First-principles data

orthorhombic PtSi (100) surface (Pnma), 8.4 Å thick by PET-OMat-S (machine-learned potential) → surface energy σ 1.3 J m-2
MgSnN2 (R3m) by hybrid DFT (HSE06) → calculated electronic band gap 0.7 eV; vs lab value: MgSnN2 (alloy, Fm-3m): band gap 2.3 eV
yuanjiangite (AuSn), (10-10) face, 15.0 Å thick by DFT (PBEsol) → nearest-neighbor distance averaged over all atoms 2.791 Å, height difference between the highest and lowest nuclei in the film 13.40 Å, shortest interatomic distance 2.750 Å
ordered WSi1.5Ge0.5 (010) surface (Amm2), 9.1 Å thick by DFT (LDA) (remark: doubtful: it includes the strain energy of another functional's geometry) → surface energy σ 2.4 J m-2
SrZnAlSi2 (strontium zinc aluminum silicide) (P3m1), (11-20) face, 6.2 Å thick by DFT (PBE) → nearest-neighbor distance averaged over all atoms 2.559 Å, height difference between the highest and lowest nuclei in the film 4.763 Å, shortest interatomic distance 2.401 Å
H4NF (P63mc) by HSEsol → calculated electronic band gap 7.9 eV
In2Ga4AsSb5 (Pm) by DFT (r2SCAN) → density of states within about 0.4 eV of the Fermi energy 0.048 states/eV per atom
SnGe (R-3m), (0001) surface, 21.5 Å film, hydrogen-capped by DFT (PBE) → γ (relative to bulk and molecular H2) 0.421 J m-2, density of states within about 0.2 eV of the Fermi energy 0.030 states/eV per atom
Heusler LiAg2Sn by optB86b-vdW → density of states within about 0.2 eV of the Fermi energy 0.226 states/eV per atom, avg. Fermi velocity v_F 12.23 10⁵ m/s
ordered AlP0.5As0.25Sb0.25 (P-42m), selenium substitutional on phosphorus, 1/8 substitution by SevenNet-0 (machine-learned potential) → ΔE_sub -0.2 eV
intermetallic Zr3Ag (P4/mmm), (001) biaxial strain, ε_∥ = -1% by DFT (PBEsol) → unit-cell parameter a 4.301 Å, lattice parameter c 4.403 Å; vs lab value: unstrained Zr3Ag (P4/mmm): a = 4.566, c = 3.986 Å (diffraction)
CeFe2Si2 (I4/mmm) by PET-OMat-S (machine-learned potential) → volume 15 Å^3/atom
ordered Ta0.25Nb0.75C (Pm-3m) by DFT (LDA) → density of states within about 0.4 eV of the Fermi energy 0.336 states/eV per atom, formation energy referenced to the Fm-3m phases of TaC and NbC -2.285 meV/atom
Mo2Pt4NiSi5 (molybdenum platinum nickel silicide) (Pm), germanium substitutional on silicon (site 5 of 5), 1/10 substitution by AM05 → density of states within about 0.4 eV of the Fermi energy 0.471 states/eV per atom
AlBN2 (11-20) surface (R3m), 8.5 Å thick by DFT (r2SCAN) (remark: doubtful: it includes the strain energy of another functional's geometry) → surface energy σ 1.4 J m-2
fcc Co (111) surface, 8.0 Å thick by DFT (PBE) → magnetic moment 1.7 μB/atom
α-SnSe, sheet, 4 monolayers by DFT (PBE) → E_vac − E_CBM 3.6 eV; vs lab value: SnSe (orthorhombic (GeS-type, Pnma)): electron affinity 4.03 eV ((100) face, photoemission plus optical absorption)
ordered Sn0.5Ge0.5O2 (Cmmm) by DFT (PBEsol) → volume 11 Å^3/atom
ordered Ge0.8125Si0.1875 (Cm), neutral vacant germanium site (site 1 of 10), in the germanium-rich limit, using a cell of 32 atoms by optB88-vdW (remark: doubtful: it includes the strain energy of another functional's geometry) → defect formation enthalpy ΔH_f 1.5 eV
FeB-type TiSi (Pnma), Sb substituting for Si, 1 in 16 by DFT (r2SCAN) (remark: doubtful: it includes the strain energy of another functional's geometry) → ΔE_sub 1.9 eV
Mg2Zn (C2/c) by DFT (PBEsol) (remark: doubtful: it includes the strain energy of another functional's geometry) → E_f 0.0 eV atom⁻¹
ordered In0.5Ga0.5As (11-20) surface (P3m1), 10.5 Å thick by DFT (PBEsol) → E_vac − E_CBM 4.2 eV
intermetallic PtCu2 (010) surface (P2_1/m), 6.8 Å thick by DFT (PBEsol) → workfunction 4.7 eV
HfSSe (P2_1/m), sheet, 3 monolayers by HSE06@PBE → calculated minimum direct energy gap 1.643 eV